Simulation summary

When HgCdMg₂Te₄ (I4̄, no. 82) (-3% biaxial strain parallel to (001)) is calculated with PBEsol, the hole mass (harmonic mean over directions) is 0.241 m_e, the energy relative to the unstrained cell is 7.454 meV/atom and the mean in-plane stress, positive in tension is -1.184 GPa.
When Al₄Ga₄TeSe₇ (P3m1, no. 156) ((0001) in-plane biaxial strain of +1.5%, no out-of-plane cell relaxation) is calculated with r2SCAN+D3(BJ) (remark: doubtful), the hole mass (harmonic mean over directions) is 0.325 m_e.
When InAlMgS₂Te₂ (C2, no. 5) (constrained to the CdAlInS₂Te₂ lattice) is calculated with mBJ (remark: doubtful), the hole mass (harmonic mean over directions) is 0.755 m_e.
Experimentally, As (orthorhombic black-phosphorus type, Cmce) has a hole mass of 0.4 m_e (along c, 90 K, NanoARPES). We ran rev-vdW-DF2 on As (R-3m) and found that its hole mass (harmonic mean over directions) is 0.814 m_e.
We ran rev-vdW-DF2 on nitrogen (N) (C2/c, no. 15) (at 6 GPa) and found that its hole mass (harmonic mean over directions) is 2.991 m_e.
We ran r2SCAN on Be8CoIrAl2 (P-4m2) and found that its hole mass (harmonic mean over directions) is 0.298 m_e.
We ran r2SCAN+D3(BJ) on InBi₃Te₆ (R3m, no. 160) (remark: doubtful: the gap is so narrow that the bands may be inverted) and found that its hole mass (harmonic mean over directions) is 0.440 m_e.
When C₄H₁₀Se (P1, no. 1) is calculated with r2SCAN+D3(BJ), the hole mass (harmonic mean over directions) is 3.878 m_e.
We ran WC on SnSr₂S₃ (C2/c, no. 15) (remark: doubtful) and found that its hole mass (harmonic mean over directions) is 0.402 m_e.
We ran r2SCAN+D4 on InSH (Pm, no. 6) (uniaxial strain ∥ [001]: +2%, transverse dimensions constant) and found that its hole mass (harmonic mean over directions) is 2.625 m_e.
We ran r2SCAN on Ta2Se5 (C2/c) (remark: doubtful: the gap is so narrow that the bands may be inverted) and found that its hole mass (harmonic mean over directions) is 0.204 m_e.
We ran LDA on CdPb₄SeTe₄ (I4/mmm, no. 139) (remark: doubtful) and found that its hole mass (harmonic mean over directions) is 0.155 m_e.
When lithium aluminum selenide (LiAlSe₂) (Aem2, no. 39) is calculated with PBEsol (remark: doubtful), the hole mass (harmonic mean over directions) is 1.024 m_e.
When C₁₂H₁₀Cl₂ZnN₂O₄ (P1̄, no. 2) is calculated with r2SCAN+D3(BJ) (remark: doubtful), the hole mass (harmonic mean over directions) is 1.517 m_e.
We ran r2SCAN on ilmenite-type zinc metagermanate (R3̄, no. 148) and found that its hole mass (harmonic mean over directions) is 2.121 m_e.
We ran LDA on C6H6IP (P21/m) (at 2 GPa) and found that its hole mass (harmonic mean over directions) is 1.921 m_e.